Calculated properties

compound	symmetry	case	method	remark	result	measured
Cu3Ge (copper germanide)	Fm-3m	-	DFT-r2SCAN	-	density 8.78 g/cm³; energy above competing phases 66 meV/atom; cohesive energy 3.82 eV/atom; states at Fermi level 0.22 per eV per atom	-
Rb2ZrF6 (rubidium hexafluorozirconate)	Fm-3m	-	r2SCAN+U	-	energy of formation -3.64 eV/atom	-
RbNi3O6	C2/m	-	r2SCAN+rVV10	-	density 4.37 g/cm³; energy above competing phases -20 meV/atom; cohesive energy 4.49 eV/atom	-
Lu3Ir7B2	R-3m	-	DFT-PBE	-	density 16.78 g/cm³; energy above competing phases 24 meV/atom; cohesive energy 7.07 eV/atom; states at Fermi level 0.89 per eV per atom	-
Na2BeSiO4	I-4	-	r2SCAN, from the elastic constants	-	longitudinal sound speed of a polycrystal 7.76 km/s; shear sound speed of a polycrystal 4.37 km/s; Debye temperature from the elastic constants 650 K	-
BaFeON	P3_1	double counting: following, kelvin: 600	PBEsol+DMFT at 600 K, paramagnetic	-	paramagnet's gap by DMFT 2.1 eV; paramagnet's largest lasting local moment along one axis by DMFT 4.4 μB; largest instantaneous local moment along one axis by DMFT 4.49 μB	-
LiLaGe	P63/mmc	-	DFT-r2SCAN	-	energy of formation -0.77 eV/atom	-
SrFe2O4	P21/m	transition: Néel	r2SCAN+U fit to orders	-	Curie-Weiss temperature by the fit to orders 37 K	-
CaSbS2Br	C2/m	-	rev-vdW-DF2	-	volume 26.6 Å³/atom	-
Na5(O2)3	I-4m2	-	DFT-r2SCAN	-	energy of formation -1.04 eV/atom	-
TlAgF6	P-1	-	DFT-r2SCAN	-	density 6.51 g/cm³; energy above competing phases 36 meV/atom; cohesive energy 2.83 eV/atom	-
IrGe	Cmc2_1	-	DFT-r2SCAN	-	net moment 0.00 μB/atom	-
Li5BO4	Pmmn	-	DFT-r2SCAN	-	energy of formation -2.24 eV/atom	-
TlLuF6	P-6m2	-	DFT-r2SCAN	-	energy of formation -3.10 eV/atom	-
Rb2FeF5	P4/mmm	-	r2SCAN with spin-orbit coupling in second variation	-	orbital moment of the most magnetic atom in r2SCAN 0.009 μB	-
ordered NaSn0.5Si0.5	C2/c	-	DFT-r2SCAN	-	density 2.96 g/cm³; energy above competing phases 65 meV/atom; cohesive energy 2.64 eV/atom	-
LiBO2 (lithium metaborate)	Pna2_1	-	DFT-r2SCAN	-	density 2.88 g/cm³; cohesive energy 5.93 eV/atom	LiBO2 (P21/c): density 2.18 g/cm³
Ti2S	P4/nmm	-	DFT-PBE	-	volume 16.1 Å³/atom	Ti2S (Pnnm): volume 14.72 Å³/atom (diffraction)
TeO2	P3121	-	DFT-HSE06	-	computed band gap 3.73 eV	TeO2 (P41212): band gap 3.58 eV (powder, 295 K, diffuse reflectance)
Rb3Co2O5	Ama2	-	r2SCAN+U	the magnetic order is undecided	net moment 0.10 μB/atom	-
VO(OH) (vanadium oxyhydroxide)	P2_13	-	r2SCAN+rVV10	-	volume 7.7 Å³/atom	-
ordered HgTe0.5Se0.5	P3_221	-	r2SCAN+rVV10	-	volume 28.6 Å³/atom	-
Mn9Pd10Pb	P4/mmm	pair: Mn Pb	a learned potential	-	cost of the cheapest exchange of two atoms by a learned potential 0.09 eV; height of the lowest other order in a small cell by a learned potential 1 meV per atom	-
Ca2Co2GaC	Immm	-	DFT-r2SCAN	-	shear modulus 35 GPa; Young's modulus 93 GPa	-
NaTl2InF6	Fm-3m	-	DD-RSH-CAM with spin-orbit coupling	-	computed excess of the least direct gap over the band gap by DD-RSH-CAM 0.00 eV	-
ErPdB4	I4/mmm	-	a learned potential, harmonic, on a structure that the potential relaxed and DFT didn't	-	lowest optical phonon at Γ (negative if imaginary) by a learned potential 83 cm⁻¹; highest phonon at Γ without the LO shift by a learned potential 1165 cm⁻¹; lowest phonon among the waves that double the cell (negative if imaginary) by a learned potential 73 cm⁻¹; most imaginary phonon (negative, or 0 if there is none) by a learned potential 0 cm⁻¹; top of the phonon spectrum by a learned potential 1165 cm⁻¹; mean phonon frequency by a learned potential 451 cm⁻¹	-
Cu3Au-type HfRh3	-	spin polarisation off	DFT-r2SCAN	-	volume 15.0 Å³/atom	HfRh3 (Pm-3m): volume 14.96 Å³/atom (diffraction)
C2H7As	P-1	-	r2SCAN+D4	-	net moment 0.00 μB/atom	-
MnNbSbO6	Cmmm	-	r2SCAN+U	-	density 5.73 g/cm³; energy above competing phases 18 meV/atom	-
KCON	R-3c	-	r2SCAN+rVV10	-	energy of formation -1.18 eV/atom	-
LuPtSn	P-62m	-	DFT-r2SCAN	-	bulk modulus 126 GPa; shear modulus 61 GPa; Young's modulus 158 GPa	-
Ba2HfO4	I4/mmm	-	DFT-r2SCAN	-	volume 16.7 Å³/atom	-